DFT results

MACE-MPA-0 (machine-learned potential) gives rhombohedral CsScS2 (space group R-3m, no. 166) a bulk modulus of 44 GPa.
HSE06 hybrid DFT gives cubic YGaBr6 (space group Fm-3m, no. 225) a bulk modulus of 35 GPa.
PET-OMat-S (machine-learned potential) gives orthorhombic Cu2CdGeS2Te2 (space group Ama2, no. 40) a bulk modulus of 52 GPa.
PET-OMat-S (machine-learned potential) predicts that ZrW2VSi4 (space group C2/m) has a bulk modulus of 168 GPa.
SevenNet-l3i5 (machine-learned potential) predicts that monoclinic CsCrSb2S7 (space group C2, no. 5) has a bulk modulus of 10 GPa.
HSE06 hybrid DFT predicts that tetragonal Ta2Ge (space group I4/mmm, no. 139) (in the Ta2Sn lattice) has a bulk modulus of 124 GPa.
DFT (PBEsol) gives spinel MgCr2O4 (remark: not the ground state) a bulk modulus of 187 GPa. Measurements on it find a bulk modulus of 182.5 GPa (normal spinel, literature compression study).
r2SCAN meta-GGA gives cubic Y4Ir7Ge6 (space group Im-3m, no. 229) a bulk modulus of 171 GPa.
DFT (PBEsol) predicts that cubic NpP (space group Fm-3m, no. 225) has a bulk modulus of 102 GPa.
r2SCAN meta-GGA predicts that Ag3BrI2 (space group Imm2) has a bulk modulus of 30 GPa.
EAM (force field) gives tetragonal Ni8Al (space group I4/mmm, no. 139) a bulk modulus of 156 GPa.
DFT (PBEsol) predicts that AgAlS2 (space group P42/m) has a bulk modulus of 10 GPa.
PBEsol+D3 gives tetragonal ordered KBr0.5I0.5 (space group P4/mmm, no. 123) a bulk modulus of 17 GPa.
DFT-LDA predicts that double perovskite LiBa2O6I has a bulk modulus of 104 GPa.
DFT (PBEsol) gives rutile-type WO2 a bulk modulus of 314 GPa.
r2SCAN meta-GGA predicts that tetragonal Ta2NbGa2 (space group P4/mbm, no. 127) has a bulk modulus of 193 GPa.
DFT (PBEsol) predicts that rhombohedral Zr3Te2Se (space group R32, no. 155) has a bulk modulus of 111 GPa.
r2SCAN meta-GGA predicts that Ni4BGe (space group P4/mmm) (on the lattice of Ni4BSi) has a bulk modulus of 244 GPa.
MACE-MPA-0 (machine-learned potential) predicts that orthorhombic GaAl4As4Sb (space group Imm2, no. 44) has a bulk modulus of 72 GPa.
PET-MAD-S 1.6 (machine-learned potential) gives Cd7S6Te (space group R-3m) a bulk modulus of 76 GPa.
r2SCAN meta-GGA gives orthorhombic Ga3AlNP3 (space group Amm2, no. 38) a bulk modulus of 103 GPa.
SevenNet-0 (machine-learned potential) gives rhombohedral Co2CuAl4 (space group R-3m, no. 166) a bulk modulus of 133 GPa.
r2SCAN+D3(BJ) gives monoclinic CS2 (space group C2/c, no. 15) a bulk modulus of 6 GPa.
rVV10 predicts that tetragonal V5MnFe4 (space group P4/mmm, no. 123) has a bulk modulus of 215 GPa.
MACE-MPA-0 (machine-learned potential) predicts that monoclinic Ta5Cr2 (space group C2/m, no. 12) has a bulk modulus of 232 GPa.
PET-OMAD-S (machine-learned potential) gives trigonal ordered Sr0.25Ca0.75Cu (space group P3m1, no. 156) a bulk modulus of 29 GPa.
r2SCAN meta-GGA predicts that orthorhombic YTaN2O (space group Ima2, no. 46) has a bulk modulus of 219 GPa.
HSE06 hybrid DFT predicts that orthorhombic Ru2BC3 (space group Fmm2, no. 42) has a bulk modulus of 282 GPa.
PET-OMat-S (machine-learned potential) gives Hf2FeIn (space group P4/mmm) a bulk modulus of 107 GPa.
PET-OMAD-S (machine-learned potential) gives hexagonal Ti4PbSiC2 (space group P-6m2, no. 187) a bulk modulus of 142 GPa.
GFN1-xTB (tight binding) predicts that trigonal In3Al3P4As2 (space group P3m1, no. 156) has a bulk modulus of 66 GPa.
HSE06 hybrid DFT gives tetragonal InY2Pd3 (space group P4/mmm, no. 123) a bulk modulus of 98 GPa.